Computed values

At the DFT (PBEsol) level, Cu<sub>2</sub>Co<sub>2</sub>PAs in P4mm, No. 99 shows an atomic volume of 11.8 Å³ per atom. According to GFN1-xTB (tight binding), SnSi5C6 in P3m1 has an atomic volume of 11.6 Å³ per atom. At the MACE-MPA-0 (machine-learned potential) level, HgB2TiO6 in R-3 (-1.5% biaxial strain in the (0001) plane) shows an atomic volume of 10.7 Å³ per atom. At the LAK level, MgZnSe2 in P-4m2 shows an atomic volume of 25.2 Å³ per atom. At the DFT (r2SCAN) level, HfNb<sub>2</sub>CrC<sub>4</sub> in R3m, No. 160 shows an atomic volume of 11.0 Å³ per atom. At the DFT (LDA) level, FePtNi<sub>2</sub> in Pmmm, No. 47 (-1.2% biaxial strain in the (001) plane) shows an atomic volume of 11.5 Å³ per atom. At the DFT (PBE) level, Y<sub>3</sub>CeO<sub>4</sub> in Amm2, No. 38 (at 15 GPa) shows an atomic volume of 16.9 Å³ per atom. According to r²SCAN+D3(BJ), WMo<sub>2</sub>VS<sub>8</sub> in Imm2, No. 44 has an atomic volume of 17.7 Å³ per atom. At the PET-OMat-S (machine-learned potential) level, K<sub>2</sub>SbNbO<sub>6</sub> in P4/mmm, No. 123 shows an atomic volume of 13.2 Å³ per atom. At the PW91 level, cubic perovskite silver tantalate shows an atomic volume of 12.6 Å³ per atom. Experimentally, AgTaO3 (R3c) has a volume of 12.10 Å³/atom (diffraction). According to DFT (PBEsol), scandium aluminate (ScAlO<sub>3</sub>) in R3c, No. 161 (at 2 GPa) has an atomic volume of 9.6 Å³ per atom. Experimentally, ScAlO3 (Pnma) at ambient pressure has a volume of 9.30 Å³/atom (293 K, diffraction). At the DFT (PBEsol) level, zirconium carbide (ZrC) in R3m, No. 160 shows an atomic volume of 16.0 Å³ per atom. As measured, ZrC (Fm-3m) has a volume of 12.98 Å³/atom (298 K, diffraction).